Simulation summary

Ti2Pt2S3Se5 (Pm) | rVV10 | unit-cell edge length a: 6.302 Å | lattice parameter b: 3.640 Å | lattice constant c: 11.23 Å | theoretical density: 6.298 g/cm^3 | average nearest-neighbour interatomic distance: 2.501 Å | interaxial angle β in the conventional cell: 90.03 deg
LiNbO3-type ZnSnO3 (R3c), +1.5% uniaxial strain along [1-100] | r2SCAN | unit-cell edge length a: 5.322 Å | lattice constant c: 13.96 Å | theoretical density: 6.822 g/cm^3 | average nearest-neighbour interatomic distance: 2.004 Å | shortest center-to-vertex distance in the Sn coordination polyhedron: 2.038 Å | d_max from Sn to its first coordination shell: 2.114 Å; vs lab value: unstrained ZnSnO3 (R3c): a = 5.262, c = 14.003 Å (powder)
B4P2AsSb (Amm2, No. 38), at a pressure of 2.5 GPa | r2SCAN | unit-cell edge length a: 3.352 Å | lattice parameter b: 6.715 Å | lattice constant c: 9.549 Å | theoretical density: 4.664 g/cm^3 | average nearest-neighbour interatomic distance: 2.012 Å | shortest center-to-vertex distance in the As coordination polyhedron: 2.065 Å
Ba2Lu2O5 (P4/mmm, No. 123) | r2SCAN | unit-cell edge length a: 4.307 Å | lattice constant c: 8.330 Å | theoretical density: 7.572 g/cm^3 | average nearest-neighbour interatomic distance: 2.302 Å | shortest center-to-vertex distance in the Ba coordination polyhedron: 2.791 Å | d_max from Ba to its first coordination shell: 3.217 Å
SrCa2Zn2 (Cmmm, No. 65) | PBEsol | unit-cell edge length a: 4.424 Å | lattice parameter b: 16.26 Å | lattice constant c: 4.229 Å | theoretical density: 3.260 g/cm^3 | average nearest-neighbour interatomic distance: 2.950 Å
orthorhombic vanadium(V) oxide (Pmmn, No. 59), ε_biax = -3% in the (100) plane | r2SCAN | unit-cell edge length a: 3.606 Å | lattice parameter b: 11.17 Å | lattice constant c: 4.246 Å | theoretical density: 3.531 g/cm^3 | average nearest-neighbour interatomic distance: 1.688 Å | shortest center-to-vertex distance in the V coordination polyhedron: 1.573 Å; vs lab value: V2O5 (Pmmn): a = 11.51, c = 4.37 Å (single crystal, on the paper's own axes); unstrained V2O5 (rhombic, Pmmn): density = 3.357 g/cm³ (291 K)
BeAl2Te3Se (P1, No. 1), -3% strain applied along the [100] axis | r2SCAN | unit-cell edge length a: 5.590 Å | lattice parameter b: 5.844 Å | lattice constant c: 7.061 Å | theoretical density: 4.572 g/cm^3 | average nearest-neighbour interatomic distance: 2.404 Å | shortest center-to-vertex distance in the Te coordination polyhedron: 2.464 Å
Sb4Se4BrCl3 (P3m1, No. 156), -2.4% strain applied along the [1-100] axis | r²SCAN+D3(BJ) | unit-cell edge length a: 7.865 Å | lattice constant c: 6.268 Å | theoretical density: 4.807 g/cm^3 | average nearest-neighbour interatomic distance: 2.760 Å | shortest center-to-vertex distance in the Sb coordination polyhedron: 2.710 Å | d_max from Sb to its first coordination shell: 3.033 Å
Ba2AuSi (R3m, No. 160) | r2SCAN | unit-cell edge length a: 4.521 Å | lattice constant c: 26.75 Å | theoretical density: 5.257 g/cm^3 | average nearest-neighbour interatomic distance: 3.000 Å
TiMnTe4 (P-3m1, No. 164) | r²SCAN+rVV10 | unit-cell edge length a: 3.833 Å | lattice constant c: 12.78 Å | theoretical density: 6.261 g/cm^3 | average nearest-neighbour interatomic distance: 2.732 Å | shortest center-to-vertex distance in the Ti coordination polyhedron: 2.774 Å | d_max from Ti to its first coordination shell: 2.774 Å
Rb2LiIrBr6 (P-3m1, No. 164) | r2SCAN | unit-cell edge length a: 7.396 Å | lattice constant c: 6.443 Å | theoretical density: 4.622 g/cm^3 | average nearest-neighbour interatomic distance: 2.748 Å | shortest center-to-vertex distance in the Br coordination polyhedron: 2.511 Å | d_max from Br to its first coordination shell: 2.694 Å
Zr2AuZn (Pmm2, No. 25) | r2SCAN | unit-cell edge length a: 3.078 Å | lattice parameter b: 4.841 Å | lattice constant c: 5.110 Å | theoretical density: 9.700 g/cm^3 | average nearest-neighbour interatomic distance: 2.885 Å
MgZnO2 (Pmmn) | r2SCAN | unit-cell edge length a: 3.003 Å | lattice parameter b: 4.232 Å | lattice constant c: 5.989 Å | theoretical density: 5.310 g/cm^3 | average nearest-neighbour interatomic distance: 2.100 Å | shortest center-to-vertex distance in the O coordination polyhedron: 2.095 Å
Ti6HfNb2In3 (Cmmm, No. 65), ε_biax = +1.2% in the (001) plane | r2SCAN | unit-cell edge length a: 4.838 Å | lattice parameter b: 14.46 Å | lattice constant c: 6.466 Å | theoretical density: 7.311 g/cm^3 | average nearest-neighbour interatomic distance: 2.848 Å | shortest center-to-vertex distance in the Ti coordination polyhedron: 2.800 Å
Hf2TiCoV4Ge4 (Amm2, No. 38) | r2SCAN | unit-cell edge length a: 5.150 Å | lattice parameter b: 5.152 Å | lattice constant c: 14.05 Å | theoretical density: 8.534 g/cm^3 | average nearest-neighbour interatomic distance: 2.586 Å | shortest center-to-vertex distance in the Hf coordination polyhedron: 2.644 Å
PtTe5 (Cmmm), at 1.5 GPa | r²SCAN+rVV10 | unit-cell edge length a: 3.989 Å | lattice parameter b: 14.37 Å | lattice constant c: 5.963 Å | theoretical density: 8.095 g/cm^3 | average nearest-neighbour interatomic distance: 2.840 Å | shortest center-to-vertex distance in the Te coordination polyhedron: 2.680 Å
CsScGeBr6 (P312, No. 149), at a pressure of 4 GPa | r2SCAN | unit-cell edge length a: 7.037 Å | lattice constant c: 6.635 Å | theoretical density: 4.260 g/cm^3 | average nearest-neighbour interatomic distance: 2.712 Å | shortest center-to-vertex distance in the Br coordination polyhedron: 2.622 Å | d_max from Br to its first coordination shell: 2.725 Å
Ba3SrNb2O9 (P-3m1, No. 164), ε_biax = -1.2% in the (0001) plane | r2SCAN | unit-cell edge length a: 5.886 Å | lattice constant c: 7.757 Å | theoretical density: 5.918 g/cm^3 | average nearest-neighbour interatomic distance: 2.167 Å | shortest center-to-vertex distance in the Nb coordination polyhedron: 1.891 Å | d_max from Nb to its first coordination shell: 1.891 Å
Mg2Ag3Sn (C2/m, No. 12) | PBEsol (remark: doubtful: the cells may differ in a second way, such as a distortion that only some of them made, so their differences needn't come from the stated change) | unit-cell edge length a: 7.939 Å | lattice parameter b: 4.804 Å | lattice constant c: 5.861 Å | average nearest-neighbour interatomic distance: 2.849 Å
La3PbO2 (Fmmm, No. 69) | r2SCAN | unit-cell edge length a: 6.844 Å | lattice parameter b: 6.843 Å | lattice constant c: 12.27 Å | theoretical density: 7.582 g/cm^3 | average nearest-neighbour interatomic distance: 2.611 Å | avg. distance from Pb to its 22 NNs: 3.903 Å
wurtzite CdSe (P63mc) | r2SCAN | unit-cell edge length a: 4.343 Å | lattice constant c: 7.084 Å | theoretical density: 5.492 g/cm^3 | average nearest-neighbour interatomic distance: 2.657 Å | shortest center-to-vertex distance in the Cd coordination polyhedron: 2.657 Å | d_max from Cd to its first coordination shell: 2.663 Å; vs lab value: a = 4.299, c = 7.015 Å (300 K), density = 5.66 g/cm³
Mg2PbSiSb4 (I-4, No. 82) | r2SCAN | unit-cell edge length a: 6.491 Å | lattice constant c: 12.62 Å | theoretical density: 4.816 g/cm^3 | average nearest-neighbour interatomic distance: 2.688 Å | shortest center-to-vertex distance in the Si coordination polyhedron: 2.587 Å | d_max from Si to its first coordination shell: 2.587 Å
MgIn2SnO6 (R3, No. 146), +0.5% strain applied along the [1-100] axis | r2SCAN | unit-cell edge length a: 5.400 Å | lattice constant c: 14.28 Å | theoretical density: 6.497 g/cm^3 | average nearest-neighbour interatomic distance: 2.066 Å | shortest center-to-vertex distance in the O coordination polyhedron: 2.042 Å | d_max from O to its first coordination shell: 2.279 Å
Ba2TiNbO6 (Fm-3m, No. 225), at a pressure of 2 GPa | r2SCAN | unit-cell edge length a: 8.068 Å | theoretical density: 6.468 g/cm^3 | average nearest-neighbour interatomic distance: 2.180 Å | shortest center-to-vertex distance in the Ti coordination polyhedron: 2.010 Å | d_max from Ti to its first coordination shell: 2.010 Å | volume change: -1.074 %
YCuOS (P4/nmm), at 5 GPa | r2SCAN | unit-cell edge length a: 3.766 Å | lattice constant c: 8.155 Å | theoretical density: 5.758 g/cm^3 | average nearest-neighbour interatomic distance: 2.284 Å
GaAl2Sb3 (I-4m2), at 1 GPa | r2SCAN | unit-cell edge length a: 4.341 Å | lattice constant c: 18.36 Å | theoretical density: 4.694 g/cm^3 | average nearest-neighbour interatomic distance: 2.654 Å | shortest center-to-vertex distance in the Sb coordination polyhedron: 2.649 Å | d_max from Sb to its first coordination shell: 2.660 Å
Co4HfNbSi4 (Cmmm, No. 65), +0.8% strain applied along the [100] axis | r2SCAN | unit-cell edge length a: 5.203 Å | lattice parameter b: 9.593 Å | lattice constant c: 5.158 Å | theoretical density: 7.991 g/cm^3 | average nearest-neighbour interatomic distance: 2.334 Å | shortest center-to-vertex distance in the Si coordination polyhedron: 2.209 Å
Rb2PbZnF6 (Fm-3m, No. 225), at a pressure of 5 GPa | r2SCAN | unit-cell edge length a: 8.663 Å | theoretical density: 5.696 g/cm^3 | average nearest-neighbour interatomic distance: 2.238 Å | shortest center-to-vertex distance in the Rb coordination polyhedron: 3.068 Å | d_max from Rb to its first coordination shell: 3.068 Å | volume change: -6.644 %
Cs2TiSe3 (Cmcm, No. 63) | HSE06 | unit-cell edge length a: 13.12 Å | lattice parameter b: 9.463 Å | lattice constant c: 6.871 Å | theoretical density: 4.285 g/cm^3 | average nearest-neighbour interatomic distance: 2.835 Å | shortest center-to-vertex distance in the Se coordination polyhedron: 2.345 Å
orthorhombic molybdenum monoboride, ε_biax = +1.2% in the (100) plane | r2SCAN | unit-cell edge length a: 3.121 Å | lattice parameter b: 8.598 Å | lattice constant c: 3.120 Å | theoretical density: 8.471 g/cm^3 | average nearest-neighbour interatomic distance: 2.094 Å | shortest center-to-vertex distance in the Mo coordination polyhedron: 2.324 Å; vs lab value: MoB (Cmcm): a = 3.142, b = 8.496, c = 3.072 Å (on the paper's own axes); unstrained MoB (β, orthorhombic, Cmcm): density = 8.5 g/cm³
baddeleyite-type hafnia, ε_biax = -1% in the (010) plane | r2SCAN | unit-cell edge length a: 5.042 Å | lattice parameter b: 5.199 Å | lattice constant c: 5.217 Å | theoretical density: 10.37 g/cm^3 | average nearest-neighbour interatomic distance: 2.063 Å | shortest center-to-vertex distance in the Hf coordination polyhedron: 2.032 Å; vs lab value: HfO2 (P21/c): a = 5.116, b = 5.172, c = 5.295 Å (on the paper's own axes); unstrained HfO2 (monoclinic, baddeleyite type, P21/c): density = 10.108 g/cm³ (298 K, X-ray density)
α-PtO2 (P-3m1) | r²SCAN+D3(BJ) | unit-cell edge length a: 3.121 Å | lattice constant c: 4.087 Å | theoretical density: 10.94 g/cm^3 | average nearest-neighbour interatomic distance: 2.028 Å | avg. distance from O to its 3 NNs: 2.028 Å; vs lab value: a = 3.1, c = 4.16 Å (powder), density = 10.2 g/cm³